First-principles data

With r2SCAN meta-GGA, we obtain for AgIrF6 (space group P-1, No. 2) (remark: the magnetic order is undecided) a largest atomic moment of 0.81 μB, a magnetisation of 0.20 T, a size of the spin polarisation at Fermi level of 100 % and a lead of parallel spins over the best other order of 3.2 meV per magnetic atom. Calculations on Gd2GeBr2 (space group P-3m1, No. 164) with r2SCAN+rVV10 yield a largest atomic moment of 7.04 μB, a magnetisation of 0.00 T and a lead of parallel spins over the best other order of -14 meV per magnetic atom. Calculations on Li3Fe5O8 (space group C2/m, No. 12) with r2SCAN+U yield a largest atomic moment of 3.99 μB, a magnetisation of 1.16 T and a lead of parallel spins over the best other order of -10 meV per magnetic atom. Calculations on LaMn2Ni3 (space group Pmma) with r2SCAN meta-GGA yield a largest atomic moment of 3.72 μB, a magnetisation of 0.00 T, a size of the spin polarisation at Fermi level of 0.0 % and a lead of parallel spins over the best other order of -9 meV per magnetic atom. When LaMn2Ni3 (alloy, P6/mmm) is measured, the ordered moment is 2.45 μB (for Mn, 30 K, neutron powder diffraction). Calculations on La2MgMnO6 (space group Fm-3m, No. 225) with r2SCAN+U yield a largest atomic moment of 2.52 μB, a magnetisation of 0.00 T and a lead of parallel spins over the best other order of -9 meV per magnetic atom. Calculations on CaN (space group C2/m, No. 12) with HSE06 hybrid DFT yield a largest atomic moment of 0.27 μB, a magnetisation of 0.00 T and a lead of parallel spins over the best other order of -121 meV per magnetic atom. Calculations on Cu2MnF6 (space group P21/c, No. 14) with r2SCAN meta-GGA yield a largest atomic moment of 3.90 μB, a magnetisation of 0.33 T, a size of the spin polarisation at Fermi level of 100 % and a lead of parallel spins over the best other order of -94 meV per magnetic atom. Calculations on CsCrBr2Cl (space group P4/mbm) with r2SCAN+U+rVV10 yield a largest atomic moment of 3.52 μB, a magnetisation of 0.00 T and a lead of parallel spins over the best other order of -3 meV per magnetic atom. Calculations on KFeO3 (space group Fd-3m) with r2SCAN+U yield a largest atomic moment of 2.87 μB, a magnetisation of 0.56 T and a lead of parallel spins over the best other order of 8 meV per magnetic atom. With r2SCAN meta-GGA, we obtain for MnCoSb (space group R-3m) a largest atomic moment of 3.86 μB, a magnetisation of 0.00 T, a size of the spin polarisation at Fermi level of 0.0 % and a lead of parallel spins over the best other order of -8 meV per magnetic atom. When MnCoSb (Fm-3m superstructure of C1b) is measured, the saturation moment per atom is 1.27 μB (stoichiometric bulk sample). With r2SCAN+rVV10, we obtain for Cu2MnTe2 (space group R-3m, No. 166) a largest atomic moment of 4.18 μB, a magnetisation of 0.00 T and a lead of parallel spins over the best other order of -306 meV per magnetic atom. With r2SCAN+rVV10, we obtain for MnBeSi (space group P4/nmm, No. 129) a largest atomic moment of 2.29 μB, a magnetisation of 0.00 T, a size of the spin polarisation at Fermi level of 0.0 % and a lead of parallel spins over the best other order of -60 meV per magnetic atom. Calculations on Co2CrF6 (space group P42/mnm, No. 136) with PBE+U yield a largest atomic moment of 3.19 μB, a magnetisation of 0.00 T and a lead of parallel spins over the best other order of -29 meV per magnetic atom. Calculations on K7Ni4S2Cl6 (space group Cmmm, No. 65) with r2SCAN meta-GGA (remark: the magnetic order is undecided) yield a largest atomic moment of 0.67 μB, a magnetisation of 0.06 T, a size of the spin polarisation at Fermi level of 33 % and a lead of parallel spins over the best other order of 0.0 meV per magnetic atom. Calculations on Fe5Ni4Ge4 (space group P-43m, No. 215) with r2SCAN meta-GGA yield a largest atomic moment of 3.17 μB, a magnetisation of 1.14 T, a size of the spin polarisation at Fermi level of 16 % and a lead of parallel spins over the best other order of 32 meV per magnetic atom. Calculations on CrO2 (space group C2/m, No. 12) with r2SCANh yield a largest atomic moment of 1.94 μB, a magnetisation of 0.81 T and a lead of parallel spins over the best other order of 14 meV per magnetic atom. Experimentally, CrO2 (rutile, P42/mnm) has a saturation magnetisation of 0.615 T (293 K). Calculations on Fe(OH)3 (space group R3c, No. 161) with r2SCAN+U yield a largest atomic moment of 4.01 μB, a magnetisation of 0.00 T and a lead of parallel spins over the best other order of -164.7 meV per magnetic atom. Calculations on Na4MgFe2As4 (space group I-42m) with r2SCAN+rVV10 yield a largest atomic moment of 3.27 μB, a magnetisation of 0.00 T and a lead of parallel spins over the best other order of -367.9 meV per magnetic atom. With r2SCAN+U+rVV10, we obtain for Ni2CrO5 (space group I41/amd, No. 141) a largest atomic moment of 1.61 μB, a magnetisation of 0.00 T and a lead of parallel spins over the best other order of -41 meV per magnetic atom. With r2SCAN meta-GGA, we obtain for CePtSi (space group Pnma, No. 62) a largest atomic moment of 0.73 μB, a magnetisation of 0.00 T, a size of the spin polarisation at Fermi level of 0.0 % and a lead of parallel spins over the best other order of -13 meV per magnetic atom. Calculations on NaNiV2O6 (space group Immm, No. 71) with r2SCAN meta-GGA (remark: the magnetic order is undecided) yield a largest atomic moment of 1.54 μB, a magnetisation of 0.12 T, a size of the spin polarisation at Fermi level of 94 % and a lead of parallel spins over the best other order of -2.4 meV per magnetic atom. Calculations on CrSbTe (space group P213, No. 198) with DFT (PBE) yield a largest atomic moment of 2.96 μB, a magnetisation of 0.47 T and a lead of parallel spins over the best other order of 57 meV per magnetic atom. Calculations on Ti5VSb2 (space group P-4m2, No. 115) with r2SCAN meta-GGA yield a largest atomic moment of 1.70 μB, a magnetisation of 0.00 T, a size of the spin polarisation at Fermi level of 0.0 % and a lead of parallel spins over the best other order of -18 meV per magnetic atom. With r2SCAN meta-GGA, we obtain for CuRe2O8 (space group C2/m) a largest atomic moment of 0.73 μB, a magnetisation of 0.07 T and a lead of parallel spins over the best other order of 0.0 meV per magnetic atom. Experiment gives it a saturation moment per atom of 0.09091 μB (powder, 2 K, VSM M-H curve to 9 T). With DFT (PBE), we obtain for MnFeGe (space group P4/nmm) a largest atomic moment of 2.79 μB, a magnetisation of 1.42 T, a size of the spin polarisation at Fermi level of 74 % and a lead of parallel spins over the best other order of 78 meV per magnetic atom. Calculations on double perovskite La2CoMnO6 (space group P21/c, No. 14) with HSE06 hybrid DFT yield a largest atomic moment of 2.70 μB and a magnetisation of 0.60 T. Experiment gives it a saturation moment per atom of 0.568 μB (powder, 5 K, vibrating-sample magnetometry at 5 T). Calculations on TlAuUNTe (space group P4/nmm, No. 129) with r2SCAN meta-GGA (remark: the magnetic order is undecided) yield a largest atomic moment of 1.36 μB, a magnetisation of 0.00 T and a size of the spin polarisation at Fermi level of 0.0 %. Calculations on B20 MnGe with r2SCAN meta-GGA yield a largest atomic moment of 3.19 μB, a magnetisation of 0.00 T, a size of the spin polarisation at Fermi level of 0.0 % and a lead of parallel spins over the best other order of -19 meV per magnetic atom. In the lab, MnGe (P213) shows an ordered moment of 1.83 μB (B20 cubic, for Mn, 10 K, neutron powder diffraction) and a saturation moment per atom of 1 μB (cubic B20 (FeSi type), ceramic, high-field magnetisation). Calculations on K2Ni(CO3)2 (space group R-3m) with r2SCAN+rVV10 yield a largest atomic moment of 1.70 μB, a magnetisation of 0.00 T and a lead of parallel spins over the best other order of -17 meV per magnetic atom. With r2SCAN+rVV10, we obtain for Mg2CdMnTe4 (space group Pnma, No. 62) a largest atomic moment of 4.39 μB, a magnetisation of 0.00 T and a lead of parallel spins over the best other order of -4.5 meV per magnetic atom. With DFT (PBE), we obtain for L12 CoPd3 a largest atomic moment of 2.09 μB, a magnetisation of 0.62 T, a size of the spin polarisation at Fermi level of 72 % and a lead of parallel spins over the best other order of 36.5 meV per magnetic atom. Measurements on CoPd3 (phase not stated) find an ordered moment of 2 μB (for Co, neutron diffraction) and a saturation moment per atom of 0.85 μB (extrapolated to 0 K and infinite field, magnetic induction). With r2SCAN meta-GGA, we obtain for U2IrGe2 (space group C2/m, No. 12) (remark: the magnetic order is undecided) a largest atomic moment of 2.34 μB, a magnetisation of 0.57 T, a size of the spin polarisation at Fermi level of 73 % and a lead of parallel spins over the best other order of 3 meV per magnetic atom.